First-principles data

- Ba1 N2 Si1 in Cmce: HSE06 hybrid DFT calculated Eg 4.1 eV [experiment: optical gap 4.1 eV (roughly, at an unstated temperature)]
- Ba3 O6 Ru1 in R-3: r2SCAN meta-GGA maximum local magnetic moment 1.19 Bohr magnetons, magnetisation μ0M 0.13 T, Fermi-level spin polarization magnitude 100 %, energetic preference for ferromagnetism over the lowest-lying alternative ordering 5 meV per magnetic atom
- SrPd2Sb2 in P4/nmm, (111) surface: r2SCAN meta-GGA surface energy γ 0.7 J/m2
- Al1 Co1 F5 in Immm: HSE06 hybrid DFT total magnetic moment per atom 0.0 μB per atom